{"compound": "manganese sulfide (MnS2)", "space_group": "P6_3mc, No. 186", "system": "-3.6% isotropic strain within the (0001) plane", "experimental value": "unstrained MnS2 (Pa-3): volume 18.76 Å³/atom (diffraction)", "method": "rev-vdW-DF2", "volume per atom [A^3/atom]": 17}